Simulation summary

When tetragonal InNb2Ni2 [P4/mbm] is calculated with DFT-r2SCAN, the density is 8.994 g cm⁻³, the ⟨dNN⟩ is 2.547 Å, the lattice constant a is 6.933 Å, the c is 3.212 Å and the avg. NN distance at the Ni site (11 neighbors) is 2.723 Å.
When orthorhombic Nb7W5 [Cmmm] is calculated with DFT-r2SCAN, the density is 12.77 g cm⁻³, the ⟨dNN⟩ is 2.787 Å, the lattice constant a is 6.492 Å, the b-axis length is 19.49 Å, the c is 3.225 Å and the average Nb-site bond length (first coordination sphere) is 2.984 Å.
We ran DFT-PBEsol on cubic Cs2F6Pt [Fm-3m] and found that its density is 5.295 g cm⁻³, its ⟨dNN⟩ is 2.226 Å, its lattice constant a is 8.968 Å and its avg. NN distance at the Pt site (6 neighbors) is 1.953 Å. Experiment gives it a = 9.055 Å (X-ray powder diffraction).
When monoclinic Se6Ti2V [C2/m] is calculated with rev-vdW-DF2, the density is 5.326 g cm⁻³, the ⟨dNN⟩ is 2.521 Å, the lattice constant a is 16.00 Å, the b-axis length is 3.440 Å, the c is 7.447 Å and the angle between the a and c axes of the conventional cell is 109.3 deg.
We ran DFT-r2SCAN on rhombohedral Cd3Pb2Se4Te [R3m] and found that its density is 5.830 g cm⁻³, its ⟨dNN⟩ is 2.762 Å, its lattice constant a is 4.449 Å, its c is 59.58 Å and its avg. NN distance at the Pb site (4 neighbors) is 2.989 Å.
When orthorhombic CoCuNbNi [Pmmm] is calculated with DFT-PBEsol, the density is 9.349 g cm⁻³, the ⟨dNN⟩ is 2.491 Å, the lattice constant a is 3.400 Å, the b-axis length is 3.642 Å, the c is 3.931 Å and the avg. NN distance at the Nb site (12 neighbors) is 2.590 Å.
We ran DFT-r2SCAN on rhombohedral AlGaP2 [R3m] and found that its density is 3.236 g cm⁻³, its ⟨dNN⟩ is 2.363 Å, its lattice constant a is 3.862 Å, its c is 37.82 Å and its avg. NN distance at the P site (4 neighbors) is 2.365 Å.
We ran DFT-r2SCAN on tetragonal Ga2Hf2IrMn2Rh [P-4m2] and found that its density is 11.85 g cm⁻³, its ⟨dNN⟩ is 2.734 Å, its lattice constant a is 4.470 Å, its c is 6.322 Å and its avg. NN distance at the Mn site (8 neighbors) is 2.738 Å.